Computed values

formula  space group  system  method  remark  result  lab value
RhCu  I41/amd  -  MACE-MPA-0 (machine-learned potential)  -  heat of formation 0.1 eV per atom  -
PS2Y3  C2/c  -  r²SCAN  -  heat of formation -2.2 eV per atom  -
As2Se5Sn2  P-3m1  sheared by +4.5% between the [1-100] and [0001] axes  MACE-MPA-0+D3(BJ) (machine-learned potential)  -  energy difference ΔE with respect to the unstrained lattice 2.417 meV/atom; tangential stress 0.376 GPa  -
AuCo2Sn4  R-3m  -  PET-OMat-S (machine-learned potential)  -  lowest zone-centre optic mode frequency (negative when imaginary) 67.75 cm^-1  -
As2Ga2InP  P3m1  biaxial ε∥ = -3%, (0001) plane  r²SCAN  -  energy difference ΔE with respect to the unstrained lattice 22.60 meV/atom; direction-averaged in-plane stress σip (positive for tension) -5.249 GPa  -
Ca3CoO  Pm-3m  -  r²SCAN+rVV10  -  atomic volume 21 Å^3/atom  -
AlIn4P4Sb  R3m  [0001] axis strained uniaxially by -1%  GFN1-xTB (tight binding)  -  energy difference ΔE with respect to the unstrained lattice 0.682 meV/atom; stress along the uniaxial loading direction (positive for tension) -0.837 GPa  -
ClK2N2  C2/m  under uniaxial strain of +2.25% in the [100] direction, other dimensions fixed  r²SCAN  -  ⟨dNN⟩ 2.202 Å; shortest K nearest-neighbour distance 2.782 Å; longest K bond length in the first coordination shell 3.187 Å  -
AlInN5Sc3  R3m  biaxial ε∥ = -1.5%, (10-10) plane  GGA-PBEsol  doubtful  effective mass of electrons 0.44 m_e  -
YGeNO2  I212121  -  GGA-PBEsol  without LO-TO splitting  top zone-centre optical mode 865 cm^-1  -
MoS6SnTi  P3m1  -  rVV10  -  heat of formation -0.8 eV per atom  -
FMg6NSiSn  F-43m  [111] axis strained uniaxially by -0.8%  HSE  -  theoretical band gap 0.0 eV  -
ditantalum silicide  I4/mcm  [100] axis strained uniaxially by -0.8%  HSE  -  mean density of states in a window of roughly ±0.2 eV centred on EF 0.379 states/eV per atom; energy difference ΔE with respect to the unstrained lattice 0.890 meV/atom; stress along the uniaxial loading direction (positive for tension) -1.941 GPa  -
Pb3HgSe2Te2  Amm2  -  GGA-PBEsol  -  atomic volume 31 Å^3/atom  -
Cs5AuO2Te  P4/mmm  -  LDA  doubtful  mh* (harmonic average over directions) 1.534 m_e  -
Ga6S3Se2Te  P3m1  [1-100] axis strained uniaxially by +0.5%  r²SCAN+D3(BJ)  -  energy difference ΔE with respect to the unstrained lattice 0.147 meV/atom; stress along the uniaxial loading direction (positive for tension) 0.502 GPa  -
C4H8N2S2  C2/c  -  evGW0@PBEsol  -  theoretical direct band gap 6.352 eV  -
Au5Ta  P4/mmm  [100] axis strained uniaxially by +1.5%  EAM (force field)  -  energy difference ΔE with respect to the unstrained lattice 1.208 meV/atom; stress along the uniaxial loading direction (positive for tension) 1.418 GPa  -
tin niobate  C2/c  under uniaxial strain of -3.6% in the [100] direction, other dimensions fixed  HSE  -  theoretical band gap 2.3 eV  unstrained SnNb2O6 (C2/c): optical gap 2.33 eV (roughly, with about 2.45 eV in most powders from a flux, at an unstated temperature, by diffuse reflectance)
sodium chloride  R3m  -  r²SCAN  -  mh* (harmonic average over directions) 2.272 m_e  -
ordered Ga0.5Al0.5Se  I4/mcm  biaxial ε∥ = +1.5%, (001) plane  GGA-PBEsol  -  energy difference ΔE with respect to the unstrained lattice 1.865 meV/atom; direction-averaged in-plane stress σip (positive for tension) 0.948 GPa  -
Ba2CuPtSb2  P-6m2  -  r²SCAN  -  K0 56 GPa  -
Ag3Nb2Ru  P63/mmc  -  r²SCAN  -  mean density of states in a window of roughly ±0.4 eV centred on EF 0.993 states/eV per atom; Voigt–Reuss–Hill shear modulus 41.58 GPa; aggregate Young's modulus Y (VRH) 115.0 GPa; elastic stiffness coefficient c11 252.0 GPa; elastic stiffness coefficient c12 191.7 GPa; elastic stiffness coefficient c13 96.27 GPa  -
CaPtSb2  P4/nmm  -  GGA-PBEsol  -  atomic volume 24 Å^3/atom  -